HISS gives BTiZr (Cm) an atomic volume of 15 Å³/atom.

r2SCAN gives HfTiTa2Cr2 (C2/m) an atomic volume of 16 Å³/atom.

r2SCAN predicts that Cu4NiPdZn6 (I4/mmm) has an atomic volume of 13 Å³/atom.

SG4 gives Co3Si4 (C2/m) an atomic volume of 12 Å³/atom.

r2SCAN gives MoO5Rh (Pmma) an atomic volume of 11 Å³/atom.

HSE06 gives Ba4NaAgLi2Te4F4 (I-42m) an atomic volume of 26 Å³/atom.

PBEsol gives LiY (Cmmm) an atomic volume of 25 Å³/atom.

HSE03 gives Nb5Au (P-1) an atomic volume of 18 Å³/atom.

PET-MAD-S 1.6 (machine-learned potential) gives Al2Hg2MgSr (C2/m) an atomic volume of 23 Å³/atom.

r2SCAN gives tetragonal Pt2Si an atomic volume of 15 Å³/atom. In the lab, Pt2Si (I4/mmm) shows a volume of 15.49 Å³/atom (diffraction).

PET-OMAD-S (machine-learned potential) predicts that AgPdSi2Zn (C2) has an atomic volume of 17 Å³/atom.

r2SCAN gives SeTeZn2 (I-42m) an atomic volume of 26 Å³/atom.

PET-OMAD-S (machine-learned potential) predicts that Al9Ir3MoPt3W8 (P1) has an atomic volume of 15 Å³/atom.

r2SCAN+D3(BJ) gives AgBaCuSb2 (P4/nmm) an atomic volume of 25 Å³/atom.

PBEsol predicts that Y2Pd3Pt3Si (P1) has an atomic volume of 17 Å³/atom.

r2SCAN+SOC predicts that GePd2Si3Ti4 (Amm2) has an atomic volume of 15 Å³/atom.

r2SCAN+D3(BJ) predicts that Au3InSb2 (I4/mmm) has an atomic volume of 23 Å³/atom.

PBEsol predicts that C2Cr3 (Cmcm) has an atomic volume of 9 Å³/atom. As measured, C2Cr3 (Pnma) has a volume of 8.98 Å³/atom (diffraction).

r2SCAN gives NaCl-type SSc an atomic volume of 18 Å³/atom. Measurements on it find a volume of 17.23 Å³/atom (diffraction).

r2SCAN predicts that C3CrTaZr (Imm2) has an atomic volume of 11 Å³/atom.

PET-OMAD-S (machine-learned potential) gives GeSc4Se2Sn (P2/m) an atomic volume of 21 Å³/atom.

r2SCAN gives Ge2IrPt (P21/m) an atomic volume of 16 Å³/atom.

r2SCAN predicts that Laves phase Cu3Mg2Si has an atomic volume of 14 Å³/atom.

PBEsol predicts that La2VAsO8 (I-4m2) has an atomic volume of 15 Å³/atom.